LDA (VWN) predicts that AuPdCuSn in I$\bar{4}$m2 has a DOS within ~0.2 eV of E$_F$ of 0.394 states/eV per atom and an average Fermi velocity of 8.835 10⁵ m/s.
optB88-vdW gives LiThNSe in R$\bar{3}$m an atomic volume of 19 Å3/atom.
PET-OMat-S (machine-learned potential) gives scheelite calcium tungsten oxide an atomic volume of 14 Å3/atom. When CaWO4 (I41/a) is measured, the volume is 13.04 Å³/atom (298 K, diffraction).
DFT (r2SCAN) gives LaYRuPd in F$\bar{4}$3m an electron MFP at room temperature of 8.996 nm.